DFT results

compound & space group & method & shear modulus [GPa] & Young's modulus [GPa] & experiment \\
\hline
tetragonal SrCu9Si2 & I41/amd, No. 141 & r²SCAN & 48 & 128 & - \\
ε-Cu3Sn & Pmmn & r²SCAN & 45 & 121 & shear modulus = 41.69 GPa (293 K, from Young's modulus and Poisson's ratio measured in compression), Young's modulus = 123.2 GPa (ultrasonic pulse-echo) \\
Nb3PN & Cmcm & r²SCAN & 118 & 306 & - \\
Cr2Ta2O11 & R-3m & r2SCAN+rVV10 & 39 & 93 & - \\
cubic Ca2Ge & Fm-3m, No. 225 & r²SCAN & 27 & 66 & - \\
Ba2GeSb2 & P21/c & r2SCAN+rVV10 & 20 & 51 & - \\
MnCu3Si8P12 & P1 & r²SCAN & 49 & 126 & - \\
CdCN2 & R-3m & r²SCAN & 24 & 65 & - \\
Hf5Pb3B & P63/mcm & r²SCAN & 70 & 174 & - \\
orthorhombic Sc4Te3 & Cmmm, No. 65 & r²SCAN & 31 & 78 & - \\
tetragonal Zr2Au3 & P4/nmm, No. 129 & r²SCAN & 55 & 147 & - \\
orthorhombic Hf2NbIn & Cmcm, No. 63 & r²SCAN & 51 & 133 & - \\
trigonal NaLi2LaBi2 & P-3m1, No. 164 & r2SCAN+rVV10 & 31 & 73 & - \\
monoclinic SrTiGeO5 & P21/c, No. 14 & r2SCAN+rVV10 & 37 & 100 & - \\
orthorhombic Tc2FeSi & Pmn21, No. 31 & r²SCAN & 52 & 144 & - \\
GdTeI & Pmmn & r²SCAN & 10 & 25 & - \\
YTiNi & P4/nmm & r²SCAN & 35 & 92 & - \\
tetragonal CaCu9Ga2 & I41/amd, No. 141 & r²SCAN & 36 & 99 & - \\
tetragonal Ti4CuGa5 & P4/mmm, No. 123 & r²SCAN & 71 & 180 & - \\
orthorhombic SrIn & Cmcm, No. 63 & r²SCAN & 19 & 47 & - \\
cubic Ca2Ir & Fm-3m, No. 225 & r²SCAN & 21 & 55 & - \\
trigonal Ge3Te2S & P3m1, No. 156 & r2SCAN+rVV10 & 24 & 59 & - \\
trigonal Bi4As2S3 & P-3m1, No. 164 & r2SCAN+rVV10 & 28 & 70 & - \\
orthorhombic La3Ge5 & Fdd2, No. 43 & r²SCAN & 40 & 101 & - \\
orthorhombic Ga4Te5S & Pmm2, No. 25 & r2SCAN+rVV10 & 19 & 47 & - \\
orthorhombic BaCaTi2O6 & Pmm2, No. 25 & r²SCAN & 67 & 169 & - \\
tetragonal Ta5Mo4Co & P4/mmm, No. 123 & r²SCAN & 78 & 211 & - \\
monoclinic NaAl(SO4)2 & C2/m, No. 12 & r2SCAN+rVV10 & 43 & 104 & - \\
rhombohedral Fe4Co8Ga3Ge & R-3m, No. 166 & r²SCAN & 105 & 269 & - \\
monoclinic Co(SCN)2 & C2/m, No. 12 & r2SCAN+U+rVV10 & 13 & 35 & - \\
monoclinic InGa2Sb3 & Cc, No. 9 & r2SCAN+rVV10 & 30 & 75 & - \\
orthorhombic AcPtAl & Pnma, No. 62 & r²SCAN & 19 & 53 & - \\